When CsCrP2Se7 (C2) is calculated with revPBE, the net magnetic moment μ is 0.27 μB per atom. We ran DFT (PBE) on ZrPtNiSi2 (I-4m2) and found that its volume is 15.1 Å³/atom. We ran PBE0@PBE on Zn8S7Se (P3m1) and found that its calculated min. direct gap is 3.667 eV. We ran DFT (PBEsol) on Zr2Ga6C (Fm-3m) (on the lattice of Ti2Ga6C) and found that its mean distance between the zirconium site and the 12 closest atoms is 2.877 Å. When GdHf2Al2 (P42/mnm) is calculated with PBE+U, the volume is 21.6 Å³/atom. We ran GW (G₀W₀@LDA) on MgHgI4 (P-4m2) and found that its calculated electronic band gap is 2.90 eV. We ran DFT-LDA on D022 MoAl3 and found that its volume is 14.6 Å³/atom. Experiment gives MoAl3 (Cm) a volume of 15.11 Å³/atom (diffraction). When Janus SnSSe (P3m1) is calculated with DFT-LDA, the formation energy is -0.42 eV/atom.